Computed values

Formula, Space group, Case, Method, Mean atomic volume [A^3/atom], expt.
Mg2SnCdSe4, No. 12, +1.5% biaxial strain parallel to (010), hybrid DFT (HSE06), 23, -
Ca2SnO4, No. 139, pressurized to 16 GPa, hybrid DFT (HSE06), 12, Ca2SnO4 (Pbam) at ambient pressure: volume = 13.02 Å³/atom (diffraction)
D019 V3Sn, No. 194, -1.5% biaxial strain parallel to (0001), SG4, 15, unstrained V3Sn (P63/mmc): volume = 15.99 Å³/atom (diffraction)
Zr3TaSe8, No. 166, -, rVV10, 26, -
Cu2Sn2Te3, P21/c, at 1 GPa, PET-OMAD-S (machine-learned potential), 23, -
Ni2CuSn, No. 225, -1% biaxial strain parallel to (111), DFT (LDA), 12, unstrained Ni2CuSn (Fm-3m): volume = 13.05 Å³/atom (diffraction)
Ti, No. 166, -, SevenNet-0 (machine-learned potential), 17, Ti (P63/mmc): volume = 17.64 Å³/atom (diffraction)
Na2O, No. 227, -1% biaxial strain parallel to (111), r2SCAN0, 40, unstrained Na2O (Fm-3m): volume = 14.25 Å³/atom (diffraction)
CdPd5Zn2, P4/mmm, -, DFT (r2SCAN), 15, -
TaNiGa, No. 189, -, DFT (r2SCAN), 14, -
Pb3HgSe2Te2, R-3m, -, GFN1-xTB (tight binding), 27, -
Pb2Sn4BeCdTe8, No. 69, -, SOGGA, 29, -
Co2BiAsS2, No. 4, -, hybrid DFT (HSE06), 16, -
AgInGa5, P4/mmm, -, hybrid DFT (HSE06), 20, -
NiAs-type ScTe, P63/mmc, -, DFT (PBEsol), 24, -
CsSrCO3F, No. 187, -2% biaxial strain parallel to (11-20), PET-OMat-S (machine-learned potential), 18, -